The (010) surface of Ge2SiN4 [P21/m] (6.0 Å film) was studied in LDA, where its surface energy γ equals 2.51 J m⁻². trigonal MgSe2Zn [P3m1] was studied in PBE, where its formation enthalpy equals -0.97 eV per atom. rock-salt indium phosphide was studied in PBEsol, where its atomic volume equals 20.3 Å³/atom. Measurements on InP (F-43m) find a volume of 25.03 Å³/atom (diffraction). Within PBEsol, the (110) surface of gupeiite (triiron silicide) (7.9 Å thick) (remark: doubtful: it includes the strain energy of another functional's geometry) is found to have a surface energy γ of 2.65 J m⁻². Within LDA, rhombohedral AlBi2O6Sc [R3] is found to have a static dielectric constant of 44.7. monoclinic AsPTa [C2/m] was studied in PBE (remark: doubtful: it includes the strain energy of another functional's geometry), where its formation enthalpy equals -0.56 eV per atom. The point defect Mo_W in double perovskite strontium nickel tungstate [I4/m] (substituted fraction x = 1/4) was studied in PBEsol, where its unit-cell parameter a equals 5.512 Å, its c-axis lattice parameter equals 7.905 Å, its average of the 6 shortest interatomic distances from the doping site equals 1.918 Å and its volumetric strain based on volume per atom equals -0.283 %. orthorhombic SSeSn [Imma] was studied in PBEsol, where its theoretical E_gap equals 0.27 eV. Measurements on SSeSn (alloy, P-3m1) find a band gap of 1.59 eV (nanostructure, diffuse reflectance). Within BLYP, the (110) surface of Ru2Cu3Al5 [C2/m] (7.9 Å film) is found to have a work function Φ of 3.91 eV. Within HSE06, a free-standing 2D crystal of monoclinic I2Te2Th [C2/m] (3-layer slab) is found to have an ionisation energy of 5.88 eV. Within PBEsol, a slab cut parallel to the (001) plane of CdIn2 (roughly 8 Å in thickness, a {111} face of the cubic parent, outermost indium substituted with aluminum) (remark: doubtful: the k-mesh, or the interpolation on it, may be too coarse) is found to have a DOS within ~0.2 eV of EF of 0.755 states/eV per atom. The neutral point defect C_Si (site 3 of 9) in trigonal CSi3 [P3m1] (supercell of 36 atoms, under carbon-rich conditions) was studied in r2SCAN, where its energy of formation equals -0.63 eV.